the zirconium manganese telluride ZrMnTe4 (No. 164) was studied in MGGAC, where its DOS within ~0.2 eV of EF equals 0.348 states/eV per atom, its spin polarization near the Fermi level equals 61.81 % and its maximum site-projected spin moment equals 3.745 μ_B.

the hafnium germanide Hf3Ge2 (No. 127) was studied in HSEsol+SOC, where its DOS within ~0.2 eV of EF equals 0.497 states/eV per atom.

Within DFT (LDA), ordered Sb2Se0.5Te2.5 (No. 44) (at a pressure of 4.5 GPa) is found to have a DOS within ~0.2 eV of EF of 0.610 states/eV per atom.

Within DFT-r2SCAN, the Hf-Ir compound HfIr (No. 221) (in the TiIr lattice) is found to have a DOS within ~0.2 eV of EF of 0.756 states/eV per atom and a Fermi-surface average of vF of 6.925 10⁵ m/s.

Within DFT-PBEsol, PbFeCaSrO6 (No. 216) is found to have a DOS within ~0.2 eV of EF of 0.411 states/eV per atom, a spin polarization near the Fermi level of -78.90 % and a maximum site-projected spin moment of 2.654 μ_B.

Within DFT-HSE06, the Ti-Ru-Ga compound Ti6RuGa2 (No. 189) is found to have a DOS within ~0.2 eV of EF of 0.776 states/eV per atom.

Within DFT-HSE06, HgAsP (No. 5) (-1.2% strain applied along the [010] axis) is found to have a DOS within ~0.2 eV of EF of 0.230 states/eV per atom.

the Ti-Co-Ir-Pt compound Ti2Co4IrPt (No. 123) was studied in optB86b-vdW, where its DOS within ~0.2 eV of EF equals 1.034 states/eV per atom.

Within DFT-PBEsol, the scandium sulfide Sc3S4 (No. 12) is found to have a DOS within ~0.2 eV of EF of 0.283 states/eV per atom.

the Ta-Nb-W-Co compound Ta3NbW2Co2 (No. 25) was studied in MS-B86bl (remark: doubtful: a missing or small moment may come from starting with too little spin, or none), where its DOS within ~0.2 eV of EF equals 0.884 states/eV per atom.

Within DFT-PBEsol, the manganese iron germanide MnFeGe (No. 59) ((001) in-plane biaxial strain of +1.6%) is found to have a DOS within ~0.2 eV of EF of 0.595 states/eV per atom, a spin polarization near the Fermi level of -43.67 %, a maximum site-projected spin moment of 2.775 μ_B, a magnetocrystalline anisotropy energy (positive for an easy axis) of -0.078 meV atom⁻¹, a Ku of -0.969 MJ/m³ and an orbital magnetic moment μL of the most magnetic species of 0.027 μ_B.

Within BEEF-vdW, Co2Pd2Ni3 (R3m) is found to have a DOS within ~0.2 eV of EF of 1.269 states/eV per atom, a spin polarization near the Fermi level of -70.00 % and a maximum site-projected spin moment of 1.825 μ_B.

the europium tin zinc telluride Eu3SnZnTe5 (No. 160) was studied in DFT-r2SCAN (remark: doubtful: the average over energy may be far from the value at the Fermi level itself, and can even change the other way), where its DOS within ~0.2 eV of EF equals 0.917 states/eV per atom and its spin polarization near the Fermi level equals 95.75 %.

AlPd3WMo2Ge2 (No. 6) (in the Mo2WCo3AlGe2 lattice) was studied in DFT-r2SCAN, where its DOS within ~0.2 eV of EF equals 0.594 states/eV per atom.

Within DFT (LDA), the Ru-Pt-Ni-Ga compound RuPt2Ni2Ga5 (No. 99) is found to have a DOS within ~0.2 eV of EF of 0.443 states/eV per atom.

Within SCAN, the Fe-Pt compound Fe3Pt (No. 123) is found to have a DOS within ~0.2 eV of EF of 0.718 states/eV per atom, a spin polarization near the Fermi level of -65.20 % and a maximum site-projected spin moment of 3.066 μ_B. In experiments on Fe3Pt (Pm-3m), the ordered moment is 2.7 μB (for Fe).

the Ag-In compound Ag2In5 (No. 12) was studied in DFT (LDA), where its DOS within ~0.2 eV of EF equals 0.408 states/eV per atom.

LaPd2P (Cmmm) was studied in DFT-PBEsol, where its DOS within ~0.2 eV of EF equals 0.388 states/eV per atom.

Within DFT-r2SCAN, the strontium titanium nickel arsenide SrTiNiAs2 (No. 119) is found to have a DOS within ~0.2 eV of EF of 0.181 states/eV per atom, an arithmetic mean of the Voigt and Reuss shear moduli of 30.03 GPa, a modulus of elasticity (Hill average) of 78.93 GPa, an elastic tensor component C11 of 132.4 GPa, an elastic tensor component C12 of 47.98 GPa and an elastic tensor component C13 of 48.15 GPa.

Within DFT-HSE06, the tin indium telluride Sn2InTe4 (No. 10) is found to have a DOS within ~0.2 eV of EF of 0.311 states/eV per atom, an arithmetic mean of the Voigt and Reuss shear moduli of 18.51 GPa, a modulus of elasticity (Hill average) of 46.96 GPa, a VRH Poisson's ratio of 0.269, a polycrystalline longitudinal sound velocity of 3.053 km/s and a polycrystalline shear wave velocity of 1.718 km/s.

Within r2SCAN-L, InScPt2Ga2 (P-3m1) is found to have a DOS within ~0.2 eV of EF of 0.454 states/eV per atom.

Within DFT-PBEsol, the nickel germanide Ni2Ge (No. 189) ((0001) in-plane biaxial strain of -1%) is found to have a DOS within ~0.2 eV of EF of 0.361 states/eV per atom, a strain energy Es of 1.413 meV atom⁻¹ and a half-trace of the in-plane stress tensor (compression negative) of -2.002 GPa.

Within DFT-r2SCAN, the Ru-Cu-Al compound RuCuAl4 (No. 12) (+1.5% strain applied along the [100] axis) is found to have a DOS within ~0.2 eV of EF of 0.213 states/eV per atom, a strain energy Es of 1.682 meV atom⁻¹ and a tension-positive uniaxial stress of 2.453 GPa.

Within DFT-PBEsol, the Fe-Al compound FeAl (No. 221) is found to have a DOS within ~0.2 eV of EF of 1.097 states/eV per atom, a Fermi-surface average of vF of 3.176 10⁵ m/s, a spin polarization near the Fermi level of -72.65 % and a maximum site-projected spin moment of 0.719 μ_B. Measurements on it find an ordered moment of 0 μB (for Fe).